First-principles data

## MgIn (P4/mmm)
PET-MAD-S 1.6 (machine-learned potential) results
volume: 22 Å³ per atom
measured: volume 23.03 Å³/atom (diffraction)

## orthorhombic AlIn2P3 (Imm2, orthorhombic)
r2SCAN results
volume: 24 Å³ per atom

## tetragonal Si2Sn (I-4m2, tetragonal)
r2SCAN results
volume: 25 Å³ per atom

## CdZnO2 (Cmmm)
LDA results
volume: 14 Å³ per atom

## orthorhombic AlO6Y3 (Cmc2_1, orthorhombic)
PBEsol results
volume: 13 Å³ per atom

## trigonal ordered Ga0.5Al0.5N (P3m1, trigonal)
PBE results
volume: 11 Å³ per atom

## monoclinic C5Ge3PbSi4Sn3 (Pm, monoclinic)
MACE-MPA-0 (machine-learned potential) results
volume: 17 Å³ per atom

## monoclinic AlAs2GaIn4P4 (Cm, monoclinic)
PET-OMAD-S (machine-learned potential) results
volume: 24 Å³ per atom

## orthorhombic As2OSi2 (Cmc2_1, orthorhombic)
PBEsol results
volume: 20 Å³ per atom

## GaAlO3 (Cm)
AM05 results
volume: 10 Å³ per atom

## orthorhombic Li7Sn2 (Cmmm, orthorhombic)
PET-MAD-S 1.6 (machine-learned potential) results
volume: 18 Å³ per atom
measured: volume 17.84 Å³/atom (diffraction)

## trigonal elemental selenium
revPBE+D3(BJ) results
volume: 23 Å³ per atom
measured: volume 27.10 Å³/atom (diffraction)

## fluorite cadmium difluoride (Fm-3m, cubic)
LDA results
volume: 12 Å³ per atom
measured: volume 13.03 Å³/atom (diffraction)

## tetragonal ordered MgS0.5Se0.5 (P4/mmm, tetragonal)
r2SCAN results
volume: 19 Å³ per atom

## cubic Al4Co3Mn4NiSi4 (P-43m, cubic)
PBE results
volume: 11 Å³ per atom

## tetragonal CNZr2 (P4/mmm, tetragonal)
PW91 results
volume: 13 Å³ per atom